Within r²SCAN, Al3B2Sb5 (I-4m2) is found to have a volume of 24.7 Å³/atom. Within GGA-PBEsol, BaTiS3 (P4mm) is found to have a volume of 21.6 Å³/atom. Experiment gives BaTiS3 (P63/mmc) a volume of 22.92 Å³/atom (diffraction).